{"compound": "CsIrTe2", "space_group": "P-3m1", "method": "r²SCAN", "remark": "without LO-TO splitting", "top optical phonon [cm⁻¹]": 173}
{"compound": "Ga3Al2BP6", "space_group": "P3m1", "method": "r²SCAN", "energy of formation [eV per atom]": -0.5}
{"compound": "D019 Fe3Ga", "measured": "Fe3Ga (Fm-3m): ordered moment 1.7 μB (for Fe)", "method": "PBEsol", "density of states within about 0.2 eV of the Fermi level [states/eV per atom]": 0.771, "spin polarisation near the Fermi level [%]": 13.17, "largest spin moment on one atom [μB]": 2.169}
{"compound": "EuNiZnAl2", "space_group": "I4mm", "method": "PBEsol", "net moment [μB per atom]": 1.4}
{"compound": "La4Se3O4", "space_group": "Amm2", "system": "-0.8% biaxial strain in the (010) plane", "method": "PET-MAD-S 1.6 (machine-learned potential)", "energy relative to the unstrained cell [meV/atom]": 1.168, "mean in-plane stress, positive in tension [GPa]": -1.123}
{"compound": "211 MAX phase V2AlC", "system": "-2% uniaxial strain along [11-20]", "method": "LDA", "volume [Å³ per atom]": 11}
{"compound": "Cd3PbS4", "space_group": "Pm-3m", "method": "BLYP", "energy of formation [eV per atom]": -0.5}
{"compound": "ordered Ni2Ge0.5Si0.5", "space_group": "P4/mmm", "method": "HSE06", "volume [Å³ per atom]": 13}
{"compound": "Mo2IrZn", "space_group": "P4/mmm", "method": "SevenNet-0 (machine-learned potential)", "elastic constant C44 [GPa]": 75.38, "Poisson's ratio (Hill average)": 0.413}
{"compound": "Ag2ZnIn", "space_group": "Cmmm", "method": "PBEsol", "transverse speed of sound in a polycrystal [km/s]": 1.355, "elastic Debye temperature [K]": 176.5}
{"compound": "BaPdAgZn", "space_group": "R3m", "method": "HSE06", "calculated band gap [eV]": 0.0}
{"compound": "RbHgInF6", "space_group": "P312", "method": "r²SCAN", "mean electron mass [electron masses]": 0.73}